DFT results

crystal & symmetry & case & functional & remark & result & observed \\
\hline
wurtzite SiGe & P63mc & - & DFT-LDA & - & isotropic shear modulus μ (Hill approximation) 61.76 GPa; Hill-averaged Young's modulus 149.5 GPa & - \\
TaHf₂TiSi₄ & Pmmm & - & DFT (PBE) & - & enthalpy of formation -0.41 eV atom⁻¹ & - \\
wurtzite InP & P63mc & - & PBE0@PBE & - & computed E_gap 2.04 eV & InP (P63mc): band gap 1.42 eV (nanostructure, 300 K, photoluminescence) \\
ordered GaSb₀.₅As₀.₅ & P3m1 & +3% biaxial strain in the (0001) plane, other dimensions held & DFT (PBE) & - & mean NN distance 2.596 angstrom; shortest Sb–neighbor distance in the first coordination shell 2.688 angstrom; longest Sb–neighbour distance in the first coordination sphere 2.726 angstrom & - \\
ordered Hf₀.₇₅Ti₀.₂₅Se₂ & - & freestanding sheet, +1% uniaxial strain in its plane, at right angles to a shortest lattice vector, other dimensions held & GLLB-SC & - & hole effective mass (harmonic mean over directions) 0.197 mₑ & - \\
C15 Al₂La & - & - & r2SCAN meta-GGA & - & volume per atom 22.3 Å³ per atom & - \\
NbS₂ & P6₃mc & - & PBE+D3(BJ) & - & D(E) averaged from about 0.2 eV below to about 0.2 eV above EF 0.558 states/eV per atom & - \\
AlB₂P₃ & Amm2 & - & r2SCAN meta-GGA & - & computed E_gap 1.07 eV & - \\
ordered Sn₀.₅Si₀.₅O₂ & Cc & - & MACE-MPA-0+D3(BJ) (machine-learned potential) & - & lowest optical phonon frequency at Γ (imaginary shown as negative) 40.89 cm⁻¹ & - \\
LiCuH2 & P63/mmc & - & optB88-vdW & doubtful: it includes the strain energy of another functional's geometry & energy difference ΔE with respect to the P4/mmm phase 75.90 meV per atom & - \\
Bi₂La & Cmce & -1% biaxial strain in the (010) plane & PET-OMat-S (machine-learned potential) & - & energy difference ΔE with respect to the unstrained lattice 2.314 meV per atom; avg. in-plane stress (+ = tension) -1.114 GPa & - \\
Al₈Ni₃RbO₁₇ & R3m & - & PBE+U & - & computed E_CBM − E_VBM over the mesh k-points only (may exceed the true Eg, taken as 0 if below 0.1 eV) 0.00 eV & - \\
AlGa₂N₃ & Cm & +1.5% biaxial strain in the (100) plane & MACE-MPA-0 (machine-learned potential) & - & energy difference ΔE with respect to the unstrained lattice 4.990 meV per atom; avg. in-plane stress (+ = tension) 4.663 GPa & - \\
SrNi2Ge2 & I4/mmm & +3% uniaxial strain along [001] & DFT-LDA & - & computed E_gap 0.00 eV & unstrained SrNi2Ge2 (ThCr2Si2 type, I4/mmm): band gap 0 eV (a metal, no gap) \\
BiZrBaNaO₆ & F-43m & - & GLLB-SC & - & electron effective mass m* 0.40 mₑ & - \\
TaNbP2 & Imm2 & - & DFT (PBEsol) & - & lowest optical phonon frequency at Γ (imaginary shown as negative) 163.7 cm⁻¹ & - \\